Task: estimate the r2SCAN result for the sodium indium selenide NaInSe2 in I-42d, tetragonal.
Answer: ε(0) 7.9

Q: What does r2SCAN+D3(BJ) give for BiSb3S4Se2 in Cm, monoclinic?
A: The conduction-band effective mass is 0.25 m_0.

Q: What does r2SCAN+D3(BJ) give for LuSc3C2F4 in Cm, monoclinic (remark: doubtful)?
A: The harmonic mean of the directional hole effective masses is 1.022 m_0.

Task: estimate the PBEsol result for Cs2MoOBr5 in I4mm (-3% biaxial strain in the (001) plane).
Answer: maximum site-projected spin moment 0.431 μB, E(ε) − E(0) 3.444 meV/atom and half-trace of the in-plane stress tensor (compression negative) -0.618 GPa

Q: What does r2SCAN+SOC give for ordered Ga0.25Al0.75 in Cmmm, orthorhombic (remark: doubtful)?
A: The mean Fermi velocity ⟨vF⟩ is 12.33 10⁵ m/s.

In experiments on Li2CdSnSe4 (Pna21), the band gap is 2.2 eV (powder, diffuse reflectance).
Task: estimate the AM05 result for Li2CdSnSe4 in I-42m.
Answer: calculated Eg 1.25 eV

Task: estimate the CHGNet 0.3.0 (machine-learned potential) result for Y2In2GaN5 in R-3m (-2.25% biaxial strain in the (10-10) plane, other dimensions held).
Answer: min. optical phonon freq. at Γ (imag. as negative) -131.0 cm^-1

Q: What does LDA give for the silver platinum fluoride Ag2PtF6 in R-3, rhombohedral (remark: doubtful: it relaxed to a cell whose proportions differ from the given one's by over 8%)?
A: The conduction-band effective mass is 3.77 m_0.